Calculated properties

GeFe2O4 (Fd-3m, No. 227), +1.5% biaxial strain in the (111) plane by optB86b-vdW => N(E) within ~0.4 eV of E_F 0.470 states/eV per atom, spin polarization near E_F -98.97 %, largest atomic spin magnetic moment 3.571 Bohr magnetons; vs measured: GeFe2O4 (Fd-3m): ordered moment 4.05 μB (for Fe, the largest amplitude of a modulated moment, at 1.8 K, by neutron diffraction, on a powder)
A15 Ta3Ge by PET-OMat-S (machine-learned potential) => average volume per atom 17.4 Å3/atom